compound	symmetry	case	functional	remark	result	experimental value
Y2Se2Te	No. 71	-	DFT-r2SCAN	-	Θ_D (elastic) 231.7 K	-
DyYV2O8	No. 119	-	SOGGA	-	total magnetic moment per atom 0.42 μ_B/atom	-
TiTaCu2	No. 47	-	DFT-r2SCAN	-	D(E) averaged from about 0.2 eV below to about 0.2 eV above E_F 0.912 states/eV per atom; mean Fermi velocity ⟨v_F⟩ 4.103 10⁵ m/s	-
Cu2Al2Se3S	No. 5	-	DFT-PBEsol	doubtful	orientationally averaged electronic relative permittivity ε_r,∞ 7.957; directionally averaged long-wavelength refractive index 2.821	-
Ti2W	No. 12	-	DFT-PBEsol	-	cell length a 10.05 Å; lattice constant b 3.144 Å; lattice parameter c 6.527 Å; crystallographic density D_x 9.588 g/cm^3; mean nearest-neighbor separation 2.675 Å; conventional unit cell angle β 110.1 degrees	-
Rb4Pd2Se3S	No. 8	-	r²SCAN+D3(BJ)	doubtful	electron effective mass 0.68 m_0	-
MgHg2Zn3S6	No. 156	P = 1 GPa	DFT-PBEsol	-	wavenumber of the lowest-lying optical phonon at the Brillouin zone centre (negative if imaginary) 20.25 cm^-1	-
ordered Si0.5Ge0.5	No. 187	-	DFT-HSE06	-	atomic volume 21.4 Å³/atom	-
MoRu5	P-62m	-	LAK	-	calculated band-gap energy 0.00 eV	-
Si	No. 11	P = 8 GPa	DFT-HSE06	-	calculated band-gap energy 0.71 eV	Si (Fd-3m) at ambient pressure: band gap = 1.11 eV (300 K)
Mn2GaC	No. 12	-	DFT (LDA)	-	D(E) averaged from about 0.2 eV below to about 0.2 eV above E_F 0.883 states/eV per atom; mean Fermi velocity ⟨v_F⟩ 2.201 10⁵ m/s; spin polarisation of the electronic states near the Fermi level -42.56 %; max. atomic spin moment m_s 1.823 μB	Mn2GaC (P63/mmc): ordered moment = 1.51 μB (film, 150 nm, for Mn, 300 K, neutron diffraction)
CdZn3Se3Te	No. 8	under uniaxial strain of +1.5% in the [001] direction	DFT-r2SCAN	-	calculated band-gap energy 0.78 eV	-
Co2FeAl	Fm-3m	-3% biaxial strain in the (001) plane	EAM (force field)	-	atomic volume 12.0 Å³/atom	-
Na3BiS4	I-43m	-	MACE-MPA-0 (machine-learned potential)	-	wavenumber of the lowest-lying optical phonon at the Brillouin zone centre (negative if imaginary) 52.32 cm^-1	-
IrPt4	I4/m	-	MACE-MPA-0 (machine-learned potential)	-	wavenumber of the lowest-lying optical phonon at the Brillouin zone centre (negative if imaginary) 86.44 cm^-1	-
LaScPt2	No. 38	-	DFT-PBEsol	-	bulk modulus B 108 GPa	-
Sr2ScSbO6	No. 148	-	LC-ωPBE	-	atomic volume 12.9 Å³/atom	-
Co2AlGe	No. 123	-	DFT-HSE06	-	total magnetic moment per atom 0.40 μ_B/atom	-
CaMgZn2Al	I-4m2	+1.5% biaxial strain in the (001) plane	DFT-r2SCAN	-	atomic volume 20.9 Å³/atom	-
In2Al2P3Sb	No. 160	(11-20)-plane biaxial strain: +2%	r²SCAN+SOC	-	total energy per atom referenced to zero strain 8.699 meV atom⁻¹; mean biaxial stress (tension positive) 2.714 GPa	-
SrMgLa2	No. 225	-	MACE-MPA-0 (machine-learned potential)	-	atomic volume 36.2 Å³/atom	-
MgTiCuZn	No. 216	-	DFT (LDA)	-	atomic volume 14.4 Å³/atom	-
Ti3Ir2Pt	P4/mmm	+2.4% biaxial strain in the (001) plane	DFT-HSE06	-	atomic volume 15.3 Å³/atom	-
NbCdI4	C2/m	-	r²SCAN+rVV10	-	heat of formation -0.69 eV per atom	-